According to HSE06 hybrid DFT, monoclinic Rb2CaThSe4 [P2/m] has a computed band gap of 2.80 eV.

At the r2SCAN meta-GGA level, rhombohedral Pt3Se4S4 [R3] shows a density of states within about 0.4 eV of the Fermi energy of 0.494 states/eV per atom and a frequency of the highest optical mode at Γ in the computed cell of 346.4 cm^-1.

According to r2SCAN meta-GGA, tetragonal CuRh2Pt [I4/mmm] (on the lattice of IrRh2Pt) has an intrinsic resistivity at 300 K of 16.4 μΩ·cm.

When Al2Cu (I4/mcm) is measured, the volume is 14.96 Å³/atom (diffraction). According to DFT-LDA, Al2Cu [Pmmm] has a V/N of 13.8 Å^3/atom.

At the MACE-MPA-0 (machine-learned potential) level, Sc2Zr2Ag [I4/mmm] shows an elastic modulus C44 of 47.15 GPa, a VRH Poisson's ratio of 0.297, a longitudinal sound velocity v_l (polycrystalline) of 4.472 km/s, a polycrystalline shear wave velocity of 2.402 km/s and a θ_D from the mean sound velocity of 284.0 K.

At the r2SCAN meta-GGA level, MgNi2P2 [I4/mmm] shows an intrinsic resistivity at 300 K of 16.4 μΩ·cm.

At the HSE06 hybrid DFT level, tetragonal Mg2CdZnSe4 [P-4m2] shows a computed band gap of 2.63 eV.

At the PET-OMat-S (machine-learned potential) level, LaMo5 [P4/mmm] shows a lowest ω_opt(Γ) (< 0 if imaginary) of 70.24 cm^-1.

According to r2SCAN meta-GGA, tetragonal Zr2TaIr [P42/mmc] has an e-ph resistivity at 300 K (I ∥ ab) of 74.29 μΩ·cm, a c-axis resistivity due to electron-phonon scattering at 300 K of 87.96 μΩ·cm, a dimensionless electron–phonon coupling λ_el-ph of 1.029 and an electron mean free path at 300 K of 1.732 nm.

According to PBEsol+DMFT, cubic PdTl2Cl6 [Fm-3m] has a maximum long-time d-shell magnetic moment in the paramagnetic phase of 0.030 Bohr magnetons and a largest equal-time local magnetic moment of any d shell of 1.067 Bohr magnetons.

As measured, BP (F-43m) has a volume of 11.68 Å³/atom (diffraction). At the HISS level, wurtzite boron monophosphide shows a V/N of 11.5 Å^3/atom.

At the r2SCAN meta-GGA level, NbRh5 [Cmmm] (-2.4% biaxial strain in the (001) plane) shows a density of states within about 0.2 eV of the Fermi energy of 0.745 states/eV per atom, a strain energy per atom of 24.25 meV atom⁻¹ and an average in-plane stress (tensile positive) of -11.80 GPa.

According to r2SCAN meta-GGA, Os3As2 [P-3m1] (+1.5% shear strain between [0001] and [11-20]) (remark: without LO-TO splitting) has a highest phonon wavenumber at q = 0 (without LO–TO splitting) of 280 cm^-1.

According to r2SCAN+rVV10, monoclinic Ba8Si3GeO16 [Pm] has a CBM effective mass of 0.62 m₀.

According to HSEsol, cubic RuCu2Al [F-43m] (remark: without LO-TO splitting) has a highest phonon wavenumber at q = 0 (without LO–TO splitting) of 317 cm^-1.

According to r2SCAN meta-GGA, CsYSnCl6 [P312] (-1.5% biaxial strain in the (0001) plane) has a mean electronic dielectric constant ε_∞ of 2.721, a static refractive index n(0) averaged over directions of 1.649 and a birefringence n_∥ − n_⊥ relative to the optic axis of -0.148.

At the LAK level, tetragonal ZrIr2Zn [P4/mmm] shows a V/N of 16.1 Å^3/atom.

At the r2SCAN meta-GGA level, rhombohedral BeCd3Te3Se [R3m] shows a V/N of 30.1 Å^3/atom.

According to r2SCAN meta-GGA, rhombohedral RbBa2TlI6 [R3] has a lowest ω_opt(Γ) (< 0 if imaginary) of 22.99 cm^-1, a mean electronic dielectric constant ε_∞ of 3.157, a static refractive index n(0) averaged over directions of 1.777 and a birefringence n_∥ − n_⊥ relative to the optic axis of -0.019.

At the DFT (PBEsol) level, orthorhombic Sc4Sb2AsTe [Cmmm] shows a ρ_calc of 5.582 g cm⁻³, an average nearest-neighbor distance of 2.794 Å, a unit-cell edge length a of 8.105 Å, a unit-cell parameter b of 11.43 Å, a c of 4.021 Å and a ⟨d_NN⟩ (Sb site, 6-fold coordination) of 2.859 Å.

According to PET-OMat-S (machine-learned potential), rhombohedral Sc4Al3N7 [R3m] has a formation energy of -1.60 eV per atom.

At the DFT (PBEsol) level, Y3InS6 [R3] shows a lowest ω_opt(Γ) (< 0 if imaginary) of 76.55 cm^-1, a mean electronic dielectric constant ε_∞ of 7.085, a static refractive index n(0) averaged over directions of 2.662 and a birefringence n_∥ − n_⊥ relative to the optic axis of -0.023.

At the HSE06 hybrid DFT level, rhombohedral Y2Sc2AlN5 [R-3m] shows a formation energy of -1.70 eV per atom.

At the DFT-LDA level, cubic In4SbBi3 [P-43m] shows a V/N of 35.6 Å^3/atom.